Simulation summary

## Al2NP [R3m]
PET-OMat-S+D3(BJ) (machine-learned potential) results
elastic constant C44: 52.09 GPa

## NaNbS2 [P63/mmc], -3% biaxial strain in the (10-10) plane
PBEsol results
hole mass (harmonic mean over directions): 0.607 m_e
energy relative to the unstrained cell: 18.12 meV/atom
mean in-plane stress, positive in tension: -5.746 GPa

## TaWMoN3 [P3m1]
PBEsol results
density: 13.59 g/cm³
mean distance to the nearest neighbour: 2.178 Å
lattice constant a: 2.880 Å
lattice constant c: 8.552 Å
mean distance from the N site to its 6 nearest neighbours: 2.190 Å

## monoclinic Pb₃Si₅C₄Ge₄ [Pm]
PBEsol results
mean distance from the Pb site to its first shell of neighbours: 2.371 Å

## WSSe [P-3m1], -1% uniaxial strain along [11-20]
GFN1-xTB (tight binding) results
volume: 17.8 Å³ per atom

## tetragonal Cr₂ZrCN₂ [I4mm], -3.6% (001) biaxial strain, out-of-plane dimension fixed
WC results
density of states within about 0.2 eV of the Fermi level: 0.524 states/eV per atom
spin polarisation near the Fermi level: 39.77 %
largest spin moment on one atom: 2.397 μB

## cubic TlO₄F [F4̄3m]
r2SCAN results
density of states within about 0.2 eV of the Fermi level: 2.205 states/eV per atom

## double perovskite Ba₂CaIrO₆, +0.8% uniaxial strain parallel to [001]
PBE results
remark: not the ground state
uniaxial stress, positive in tension: 1.442 GPa

## trigonal KAu₃NI [P3m1]
PET-OMAD-S (machine-learned potential) results
elastic constant C44: 8.51 GPa

## rock-salt SnS [Fm-3m]
LDA results
shear modulus (Hill average): 34.31 GPa
Young's modulus (Hill average): 87.83 GPa
elastic constant C11: 167.3 GPa
elastic constant C12: 16.14 GPa
elastic constant C44: 18.93 GPa
Poisson's ratio (Hill average): 0.280
lab value: SnS (Pnma): shear modulus = 14.5 GPa (ultrasonic pulse echo), Young's modulus = 39.6 GPa (ultrasonic pulse echo), Poisson's ratio = 0.37 (ultrasonic pulse echo)

## rhombohedral MgTiO₃ [R3m]
PBE results
hole mass (harmonic mean over directions): 1.526 m_e

## cubic BaSnO₃ [Pm3̄m], -0.5% uniaxial strain parallel to [111]
CHGNet 0.3.0 (machine-learned potential) results
lowest optical phonon at the zone centre (negative if imaginary): 73.92 cm⁻¹

## tetragonal ordered Al₀.₅Ga₀.₅P [P4̄m2], -2.25% uniaxial strain parallel to [110]
LDA results
energy relative to the unstrained cell: 2.870 meV/atom
uniaxial stress, positive in tension: -1.988 GPa

## cubic ThO₂, +2% (001) biaxial strain
r²SCANh+SOC results
calculated smallest direct gap: 5.759 eV
lab value: unstrained ThO2 (fluorite (cubic), Fm-3m): band gap = 5.4 eV (single crystal, spectroscopic ellipsometry)

## cubic Zn₃P₂ [Ia3̄], P = 5 GPa
r2SCAN results
lattice constant a: 11.13 Å
density: 4.973 g/cm³
mean distance to the nearest neighbour: 2.319 Å
shortest distance from Zn to its first shell of neighbours: 2.309 Å
longest distance from Zn to its first shell of neighbours: 2.588 Å
change in volume: -5.448 %
lab value: Zn3P2 (tetragonal, P42/nmc) at ambient pressure: density = 4.55 g/cm³ (286 K)

## monoclinic HfTaNb₂N₄ [P2/m], P = 10 GPa
SCAN results
volume: 10.5 Å³ per atom